Calculated properties

With r²SCAN, we obtain for VNb [Cmmm, orthorhombic] a volume of 15.8 Å³ per atom.
With BLYP, we obtain for ordered Zr$_{0.25}$Hf$_{0.75}$C [Cmmm, orthorhombic] a density of states within about 0.2 eV of the Fermi level of 0.139 states/eV per atom.
In experiments on unstrained FeSi (cubic B20, P213), the highest zone-centre phonon is 454 cm⁻¹ (single crystal, 4 K, far-infrared reflectivity). With HSE06, we obtain for FeSi [Pm-3m] (-2% biaxial strain in the (110) plane) (remark: without LO-TO splitting) a highest zone-center phonon of 394 cm⁻¹.
With r2SCAN+rVV10, we obtain for ordered Mg$_{0.25}$Zn$_{0.75}$ZrRh [I4mm, tetragonal] a formation energy of -0.53 eV per atom.
Calculations on MgZr$_2$Sn [I4/mmm, tetragonal] with PBEsol yield a volume of 21.0 Å³ per atom.
Calculations on Ca$_6$PtAg [Amm2, orthorhombic] (uniaxially strained by +2.25% along [010], zero transverse strain) with PBEsol yield a density of states within about 0.2 eV of the Fermi level of 0.761 states/eV per atom, an energy relative to the unstrained cell of 2.076 meV/atom and a uniaxial stress, positive in tension of 0.974 GPa.
As measured, Sn (tetragonal (white tin), I41/amd) has a thermal conductivity of 63 W/(m K). Calculations on Sn [C2/m] with PBEsol (remark: metallic, and in good metals electrons carry most of the heat; the lattice part leaves out scattering by electrons, so may be too high) yield a lowest optical phonon at the zone centre (negative if imaginary) of 19.94 cm⁻¹, a mean lattice thermal conductivity at 300 K of 4.840 W/(m K) and a mean lattice thermal conductivity at 300 K with a single isotope of each element of 4.944 W/(m K).
With LDA (VWN), we obtain for ZnIn2SeS3 [Cm] a theoretical smallest direct gap of 1.055 eV.
Calculations on SbAlPAs [Cc] with MACE-MPA-0 (machine-learned potential) yield a formation energy of -0.10 eV per atom.
With MACE-MPA-0 (machine-learned potential), we obtain for AgZnSbO$_4$ [I-4, tetragonal] an elastic constant C44 of 18.37 GPa, a Poisson's ratio (Hill average) of 0.368, a longitudinal speed of sound in a polycrystal of 3.719 km/s, a transverse speed of sound in a polycrystal of 1.699 km/s and an elastic Debye temperature of 219.3 K.
With HSE06, we obtain for CaZnO$_2$ [P-4m2, tetragonal] a theoretical band gap of 2.69 eV.
Calculations on Pd2Ni4Zn5Cd [I4/mmm] with r²SCAN yield a theoretical band gap of 0.00 eV.